Simulation summary

optB88-vdW gives orthorhombic ZnSiN2 (space group Pna21) (+1.5% uniaxial strain along [100]) a calculated lowest direct band-gap energy E_dir of 3.807 eV.
PBE0 predicts that MoW₂Si₆ (space group C222) (+0.5% biaxial strain parallel to (001)) has a calculated lowest direct band-gap energy E_dir of 1.648 eV.
HSE06@PBE gives α-cristobalite-like CO₂ (space group P4₁2₁2) a calculated lowest direct band-gap energy E_dir of 9.147 eV.
PBE+D3(BJ) gives Sc₄Se₃Te₃ (space group P2/m) a calculated lowest direct band-gap energy E_dir of 0.451 eV.
WC gives MgS (space group P6₃mc) a calculated lowest direct band-gap energy E_dir of 3.206 eV.
HSE06@PBE gives fluorite-type SrCl2 (space group Fm-3m) (+2.25% shear strain between [110] and [001]) a calculated lowest direct band-gap energy E_dir of 6.802 eV. In experiments on unstrained SrCl2 (Fm-3m), the band gap is 7.5 eV.
PBE0@PBE gives KSrCO3F (space group P-6m2) (+3% biaxial strain in the (11-20) plane, other dimensions held) a calculated lowest direct band-gap energy E_dir of 6.396 eV. Experimentally, unstrained KSrCO3F (P-6m2) has an optical gap of 6.36 eV (single crystal, UV transmission cut-off wavelength).
rev-vdW-DF2 predicts that ZnGeO₂ (space group Cmc2₁) has a calculated lowest direct band-gap energy E_dir of 2.047 eV.
HSE06@PBE predicts that SnCSi₂O₈ (space group P3m1) (at a pressure of 4.5 GPa) has a calculated lowest direct band-gap energy E_dir of 5.016 eV.
GW (G0W0 from PBE) predicts that SiSn (space group F-43m) has a calculated lowest direct band-gap energy E_dir of 1.252 eV.
r2SCAN meta-GGA gives low cristobalite (SiO₂) a calculated lowest direct band-gap energy E_dir of 6.355 eV. Measurements on SiO2 (P42/mnm) find an optical gap of 8.75 eV (single crystal, 290 K, optical absorption threshold).
r2SCAN+rVV10 gives GeScSb₃S₇ (space group P3m1) (uniaxial strain ε = -3% along [0001]) a calculated lowest direct band-gap energy E_dir of 0.658 eV.
GGA-PBE gives Al₂YLaO₆ (space group I4̄2m) (-3.6% [100] uniaxial strain, lateral dimensions fixed) a calculated lowest direct band-gap energy E_dir of 3.484 eV.
PBE0@PBE gives a sheet of BiSbSe2Te (+2% biaxial strain in its plane) a calculated lowest direct band-gap energy E_dir of 2.141 eV.
r2SCAN+rVV10 gives columbite-type SnO₂ a calculated lowest direct band-gap energy E_dir of 2.098 eV. Experiment gives SnO2 (Pbcn) a band gap of 3.74 eV (film, optical transmission).
GW (G0W0 from PBE) predicts that thortveitite-type V₂Zn₂O₇ (uniaxial strain ε = -2.4% along [100]) has a calculated lowest direct band-gap energy E_dir of 3.791 eV.
DFT-LDA gives zinc-blende AlP (space group F4̄3m) (+1.2% biaxial strain parallel to (110)) a calculated lowest direct band-gap energy E_dir of 2.616 eV. In experiments on unstrained AlP (zincblende, F-43m), the smallest direct gap is 3.63 eV (at zone centre, extrapolated to 0 K).
PBE0@PBE predicts that Ba2SrWO6 (space group R-3) has a calculated lowest direct band-gap energy E_dir of 5.532 eV.
GGA-PBEsol gives Al₂Ga₂Sc₃LuO₁₂ (space group R3) (uniaxial strain ε = +1.2% along [0001]) a calculated lowest direct band-gap energy E_dir of 4.282 eV.
HSE06@PBE predicts that ZrO2 (space group P42/nmc) (+1% biaxial strain in the (110) plane) has a calculated lowest direct band-gap energy E_dir of 6.129 eV. As measured, ZrO2 (tetragonal, P42/nmc) has a smallest direct gap of 5.87 eV (film, nanostructure, 5 nm layers in Al2O3 nanolaminate, Al2O3 absorption subtracted, optical transmission and reflection).
mBJ gives defect chalcopyrite In₂ZnSe₄ a calculated lowest direct band-gap energy E_dir of 1.926 eV. Experimentally, it has a smallest direct gap of 1.82 eV (thiogallate, 300 K, optical).
PBE+SOC gives galena (PbS) (space group Fm-3m) (at 6 GPa) (remark: doubtful: the gap is so narrow that the bands may be crossed or inverted) a calculated lowest direct band-gap energy E_dir of 0.114 eV. When PbS (rocksalt, Fm-3m) at ambient pressure is measured, the smallest direct gap is 0.41 eV (300 K, direct).
B3LYP gives ZnCd₃Te₂Se₂ (space group Cmm2) (uniaxial strain ε = +1.5% along [010]) a calculated lowest direct band-gap energy E_dir of 1.865 eV.
HSE06 hybrid DFT gives GaInSc₂O₆ (space group R3) (ε_biax = +1.5% in the (0001) plane, all other strains zero) a calculated lowest direct band-gap energy E_dir of 4.398 eV.